Calculations on TlLuSe2 (R-3m, no. 166) with r2SCAN and r2SCAN+rVV10 yield an electronic permittivity of 7.57, an ionic permittivity of 13.7, a refractive index of 2.75, a birefringence of 0.155, a reflectance below the gap of 0.218 and an electronic polarisability of 18.0 Å³ per formula unit.

Calculations on PrScO3 (Pnma) with DFT-r2SCAN yield an electronic permittivity of 4.56, an ionic permittivity of 19.3, a refractive index of 2.14, a birefringence of 0.053, a reflectance below the gap of 0.131 and an electronic polarisability of 8.52 Å³ per formula unit. In experiments on PrScO3 (Pnma), the refractive index is 2.15 (film, at 400 nm, ellipsometry).

Calculations on Na2TiF6 (P321, no. 150) with DFT-HSE06 yield an electronic permittivity of 1.99, a refractive index of 1.41, a birefringence of 0.012, a reflectance below the gap of 0.029 and an electronic polarisability of 7.29 Å³ per formula unit. When Na2TiF6 (P321) is measured, the refractive index is 1.419 (at 589 nm, middle principal value).

Calculations on AcBr3 (P6_3/m, no. 176) with DFT-HSE06 yield an electronic permittivity of 3.72, a refractive index of 1.93, a birefringence of 0.066, a reflectance below the gap of 0.101 and an electronic polarisability of 15.1 Å³ per formula unit.

With DFT-r2SCAN, we obtain for RhV3O9 (C2/c) an electronic permittivity of 5.97, an ionic permittivity of 4.17, a refractive index of 2.44, a birefringence of 0.056, a reflectance below the gap of 0.176 and an electronic polarisability of 29.2 Å³ per formula unit.

Calculations on BiFeF6 (R-3, no. 148) with DFT-HSE06 yield an electronic permittivity of 2.69, a refractive index of 1.64, a birefringence of 0.038, a reflectance below the gap of 0.059 and an electronic polarisability of 10.5 Å³ per formula unit.

Calculations on CaSn(PO4)2 (C2/m) with DFT-r2SCAN yield an electronic permittivity of 2.83, a refractive index of 1.68, a birefringence of 0.033, a reflectance below the gap of 0.065, an electronic polarisability of 13.7 Å³ per formula unit and a highest polar longitudinal frequency of 1233 cm-1.

With DFT-r2SCAN, we obtain for TlAlO2 (Fd-3m, no. 227) (remark: has imaginary modes) an electronic permittivity of 4.87, a refractive index of 2.21, a birefringence of 0.000, a reflectance below the gap of 0.141, an electronic polarisability of 8.59 Å³ per formula unit and a highest polar longitudinal frequency of 984 cm-1.

Calculations on Rb3NaW2O8 (P-3m1, no. 164) with DFT-r2SCAN yield an electronic permittivity of 2.60, an ionic permittivity of 5.88, a refractive index of 1.61, a birefringence of 0.035, a reflectance below the gap of 0.055 and an electronic polarisability of 21.5 Å³ per formula unit.

With DFT-HSE06, we obtain for TiSn7O16 (Immm, no. 71) an electronic permittivity of 4.13, a refractive index of 2.03, a birefringence of 0.123, a reflectance below the gap of 0.116 and an electronic polarisability of 34.7 Å³ per formula unit.

Calculations on V2O5 (Cc) with DFT-HSE06 yield an electronic permittivity of 4.65, a refractive index of 2.16, a birefringence of 0.349, a reflectance below the gap of 0.134 and an electronic polarisability of 12.3 Å³ per formula unit. Experiment gives V2O5 (Pmmn) an electronic permittivity of 4 and a refractive index of 2.42.

Calculations on ScTaVO6 (P4_2nm, no. 102) with r2SCAN+U and HSE06 (remark: has imaginary modes) yield an electronic permittivity of 5.33, a refractive index of 2.31, a birefringence of 0.044, a reflectance below the gap of 0.156, an electronic polarisability of 14.1 Å³ per formula unit and a highest polar longitudinal frequency of 838 cm-1.

Calculations on HgAsP (P3m1, no. 156) with DFT-HSE06 yield an electronic permittivity of 13.7, a refractive index of 3.70, a birefringence of 0.675, a reflectance below the gap of 0.330 and an electronic polarisability of 14.5 Å³ per formula unit.

With DFT-HSE06, we obtain for iodosodalite (Na4Al3Si3O12I) an electronic permittivity of 2.30, a refractive index of 1.52, a birefringence of 0.000, a reflectance below the gap of 0.042 and an electronic polarisability of 26.3 Å³ per formula unit.

Calculations on Ag2Cu2TiS4 (I-42m) with DFT-r2SCAN yield an electronic permittivity of 7.33, an ionic permittivity of 1.47, a refractive index of 2.71, a birefringence of 0.072, a reflectance below the gap of 0.212 and an electronic polarisability of 28.9 Å³ per formula unit.

Calculations on NaLaNiWO6 (P2_1/m, no. 11) with DFT-HSE06 yield an electronic permittivity of 4.37, a refractive index of 2.09, a birefringence of 0.073, a reflectance below the gap of 0.125 and an electronic polarisability of 15.1 Å³ per formula unit.

With DFT-HSE06, we obtain for BaGeO3 (P2_12_12_1, no. 19) an electronic permittivity of 2.96, a refractive index of 1.72, a birefringence of 0.010, a reflectance below the gap of 0.070 and an electronic polarisability of 8.05 Å³ per formula unit. Measurements on BaGeO3 (hexagonal) find a refractive index of 1.726 (at 589 nm, greatest principal value).

Calculations on Ba5P4 (Pnma) with r2SCAN and r2SCAN+rVV10 yield an electronic permittivity of 8.34, an ionic permittivity of 13.5, a refractive index of 2.89, a birefringence of 0.046, a reflectance below the gap of 0.236 and an electronic polarisability of 49.2 Å³ per formula unit.

Calculations on Cs2S2 (Immm) with r2SCAN and r2SCAN+rVV10 yield an electronic permittivity of 2.98, an ionic permittivity of 2.09, a refractive index of 1.73, a birefringence of 0.081, a reflectance below the gap of 0.071 and an electronic polarisability of 15.7 Å³ per formula unit.

Calculations on C6H26As2Mn3N8S6 (P-1, no. 2) with r2SCAN+rVV10 and HSE06 yield an electronic permittivity of 3.57, an ionic permittivity of 2.96, a refractive index of 1.89, a birefringence of 0.131, a reflectance below the gap of 0.095 and an electronic polarisability of 59.3 Å³ per formula unit.

With r2SCAN+U and PBEsol+U, we obtain for LiCaNiF6 (P-31c) an electronic permittivity of 2.61, an ionic permittivity of 4.72, a refractive index of 1.62, a birefringence of 0.024, a reflectance below the gap of 0.055 and an electronic polarisability of 9.06 Å³ per formula unit.

Calculations on AgIrF5 (C2/c, no. 15) with DFT-HSE06 yield an electronic permittivity of 2.88, a refractive index of 1.70, a birefringence of 0.115, a reflectance below the gap of 0.067 and an electronic polarisability of 10.1 Å³ per formula unit.

With DFT-HSE06, we obtain for ZnSbAsO6 (P-31c, no. 163) an electronic permittivity of 3.76, a refractive index of 1.94, a birefringence of 0.167, a reflectance below the gap of 0.102 and an electronic polarisability of 11.1 Å³ per formula unit.

Calculations on Ca2MnVO7 (Cm, no. 8) with r2SCAN+U and HSE06 yield an electronic permittivity of 3.48, an ionic permittivity of 6.36, a refractive index of 1.86, a birefringence of 0.081, a reflectance below the gap of 0.091 and an electronic polarisability of 17.2 Å³ per formula unit.

With DFT-HSE06, we obtain for YCuSc4S8 (R3m, no. 160) an electronic permittivity of 6.12, a refractive index of 2.47, a birefringence of 0.019, a reflectance below the gap of 0.180 and an electronic polarisability of 46.0 Å³ per formula unit.

With DFT-HSE06, we obtain for CaNi(CO3)2 (R-3, no. 148) an electronic permittivity of 2.90, a refractive index of 1.70, a birefringence of 0.207, a reflectance below the gap of 0.068 and an electronic polarisability of 9.76 Å³ per formula unit.

Calculations on Li4P2O7 (P-1) with DFT-HSE06 yield an electronic permittivity of 2.29, a refractive index of 1.51, a birefringence of 0.018, a reflectance below the gap of 0.042 and an electronic polarisability of 10.2 Å³ per formula unit.

With DFT-HSE06, we obtain for brownmillerite Sr2Fe2O5 (Pbcm, no. 57) an electronic permittivity of 4.37, a refractive index of 2.09, a birefringence of 0.074, a reflectance below the gap of 0.125 and an electronic polarisability of 15.5 Å³ per formula unit.

With DFT-HSE06, we obtain for TmPtSb (F-43m, no. 216) an electronic permittivity of 16.0, a refractive index of 4.00, a birefringence of 0.000, a reflectance below the gap of 0.360 and an electronic polarisability of 13.7 Å³ per formula unit.

With r2SCAN and HSE06, we obtain for CaYO2(O2) (Cm) an electronic permittivity of 3.20, an ionic permittivity of 5.84, a refractive index of 1.79, a birefringence of 0.179, a reflectance below the gap of 0.080 and an electronic polarisability of 8.44 Å³ per formula unit.

Calculations on NH4Al(BH4)4 (Fddd) with r2SCAN and r2SCAN+rVV10 yield an electronic permittivity of 2.42, a refractive index of 1.55, a birefringence of 0.068, a reflectance below the gap of 0.047, an electronic polarisability of 16.6 Å³ per formula unit and a highest polar longitudinal frequency of 3344 cm-1.

Calculations on Ba3SrO4 (Cmmm, no. 65) with DFT-r2SCAN yield an electronic permittivity of 3.81, an ionic permittivity of 50.7, a refractive index of 1.95, a birefringence of 0.001, a reflectance below the gap of 0.104 and an electronic polarisability of 18.7 Å³ per formula unit.